Simulation summary

According to PBEsol, zinc blende Si₀.₅Ge₀.₅ ((110)-plane biaxial strain: +0.8%) (remark: without LO-TO splitting) has a highest Γ-point phonon frequency of 403 cm^-1. In the lab, Si0.5Ge0.5 (diamond-type random alloy, Fd-3m) shows a highest zone-centre phonon of 490 cm⁻¹ (film, 300 K, Raman scattering).
At the r²SCAN+D3(BJ)-ATM level, a 2D sheet of gallium selenide shows an electron affinity (EA) of 3.49 eV.
According to r2SCAN, zinc telluride [F-43m] ([110] axis strained uniaxially by -1.5%) has a mean atomic volume of 28.1 Å³ per atom. When unstrained ZnTe (F-43m) is measured, the volume is 28.08 Å³/atom (diffraction).
According to RPBE, Fe₂CoPd [P4mm] (keeping the Fe₂CoNi lattice) has an electronic DOS in a window of about ±0.4 eV centered on the Fermi energy of 0.972 states/eV per atom, a degree of spin polarisation around EF of -64.32 % and a max. atomic spin moment ms of 2.884 μB.